PET-OMat-S (machine-learned potential) predicts that Ti₂IrNiSi₂ (P2₁/m) (-1.5% uniaxial strain parallel to [001]) has a volume of 13.9 Å³ per atom.
GGA-PBE gives Re₃B (Cmcm) (under 8 GPa) a volume of 12.2 Å³ per atom. As measured, Re3B (Cmcm) at ambient pressure has a volume of 12.21 Å³/atom (diffraction).
GGA-PBEsol gives zinc sulfate (ZnSO₄) (F4̄3m) a volume of 19.8 Å³ per atom. In experiments on ZnSO4 (Pnma), the volume is 11.48 Å³/atom (diffraction).
PBE+D3 gives CdZnSe₂ (P3m1) a volume of 25.4 Å³ per atom.
GGA-PBE gives AlB2-type vanadium diboride (P6/mmm) a volume of 7.9 Å³ per atom. When it is measured, the volume is 7.93 Å³/atom (295 K, diffraction).
DFT-LDA gives Sn₃GeSi₂N₈ (Pm) a volume of 13.0 Å³ per atom.
PET-OMat-S (machine-learned potential) gives Ba₂LaTaO₆ (Pmm2) (under 8 GPa) a volume of 16.5 Å³ per atom.
DFT-LDA gives WTiSSe3 (P3m1) a volume of 19.4 Å³ per atom.
SevenNet-l3i5 (machine-learned potential) gives HfTi2TaO8 (Pmmm) a volume of 11.7 Å³ per atom.
r²SCAN gives CaMg2Bi2 (P-3m1) (-1.5% uniaxial strain along [0001]) a volume of 29.8 Å³ per atom. As measured, unstrained CaMg2Bi2 (P-3m1) has a volume of 29.76 Å³/atom (diffraction).
DFT-LDA gives zirconium tetrachloride (ZrCl₄) (P2/c) (under 1.5 GPa) a volume of 23.2 Å³ per atom. In the lab, ZrCl4 (P2/c) at ambient pressure shows a volume of 27.82 Å³/atom (diffraction).
GGA-PBEsol predicts that SnC₂O₆ (C222) has a volume of 12.0 Å³ per atom.
Tersoff (force field) gives zinc-blende silicon carbide ((111) in-plane biaxial strain of +1%) a volume of 10.3 Å³ per atom. Experimentally, unstrained SiC (F-43m) has a volume of 10.35 Å³/atom (diffraction).
GGA-PBEsol predicts that NiHgF₃ (Pm3̄m) has a volume of 12.8 Å³ per atom.
r²SCAN predicts that AlP (P-6m2) has a volume of 16.6 Å³ per atom.
CHGNet 0.3.0 (machine-learned potential) predicts that HfZr₃O₈ (R3̄m) has a volume of 11.3 Å³ per atom.
GGA-PBEsol predicts that CaPbTi₂O₆ (P4/mmm) has a volume of 11.7 Å³ per atom.
GGA-PBE predicts that FeNi₂ (Fmmm) has a volume of 11.2 Å³ per atom.
GGA-PBE gives MgMnAs₂ (R3m) a volume of 24.3 Å³ per atom.
GGA-PBEsol predicts that HgCu₂ (P3̄m1) has a volume of 14.5 Å³ per atom.
WC gives CaGa2C2 (P2/m) a volume of 14.6 Å³ per atom.
WC predicts that rock-salt barium sulfide ((001) in-plane biaxial strain of +0.5%) has a volume of 32.3 Å³ per atom. Experiment gives unstrained BaS (Fm-3m) a volume of 32.58 Å³/atom (diffraction).
GGA-PBE predicts that Mn₆PtNiN₂ (P4/mmm) has a volume of 10.6 Å³ per atom.
GGA-PBEsol predicts that AgIn₂Sn₂ (Fmm2) has a volume of 24.0 Å³ per atom.